Calculated properties

[r2SCAN+D3(BJ)] fluorite-type SrCl2: calculated Eg = 5.98 eV; vs experimental value: band gap 7.5 eV
[GW (G₀W₀@PBE)] PbFCl-type SrFBr, +5.4% shear, axes [001] and [110]: calculated Eg = 7.58 eV
[HSE06@PBE] SiS2 (P6222, No. 180): calculated Eg = 3.13 eV
[HSE06@PBE] Al3InB2N6 (P3m1, No. 156): calculated Eg = 2.07 eV
[DFT-PBE] SnO2 (Fd-3m): calculated Eg = 1.65 eV; vs experimental value: SnO2 (rutile, P42/mnm): band gap 3.62 eV (298 K)
[AM05] WHf3Si2 (C2, No. 5), with the lattice vectors of Ta3WSi2: calculated Eg = 0.00 eV
[HSE06@PBE] CdK2Se2O6 (R-3m, No. 166), (0001)-plane biaxial strain: +1%: calculated Eg = 4.90 eV; vs experimental value: unstrained CdK2Se2O6 (R-3m): band gap 4.77 eV (powder, UV-vis diffuse reflectance)
[DFT-PBE] Sb2S2Te (I41md, No. 109), with the lattice vectors of Ga2S2Te: calculated Eg = 0.00 eV
[PW91] LaH2F (P6/mmm, No. 191), -3% uniaxial strain parallel to [11-20]: calculated Eg = 2.45 eV
[rSCAN] perovskite ZnKF3 (Pm-3m, No. 221), -1% uniaxial strain parallel to [001]: calculated Eg = 4.81 eV
[DFT-PBEsol] MoHfSe5 (I4mm, No. 107), at a pressure of 1 GPa: calculated Eg = 0.00 eV
[DFT-PBE] wurtzite GaAs (P63mc, No. 186), +1.2% uniaxial strain parallel to [11-20] (remark: doubtful: the gap is so narrow that the bands may be crossed or inverted): calculated Eg = 0.07 eV; vs experimental value: GaAs (phase not stated): band gap 1.43 eV (low-temperature grown)
[GW (G₀W₀@PBE)] YAlO3 (R32): calculated Eg = 6.13 eV
[rSCAN] CrWTaC (P-6m2, No. 187): calculated Eg = 0.00 eV
[GW (G₀W₀@PBE)] GeSiC2 (P63mc, No. 186): calculated Eg = 3.04 eV
[DFT (LDA)] HfO2 (Pbcn, No. 60): calculated Eg = 4.59 eV; vs experimental value: HfO2 (phase not stated): band gap 5.8 eV (approximate)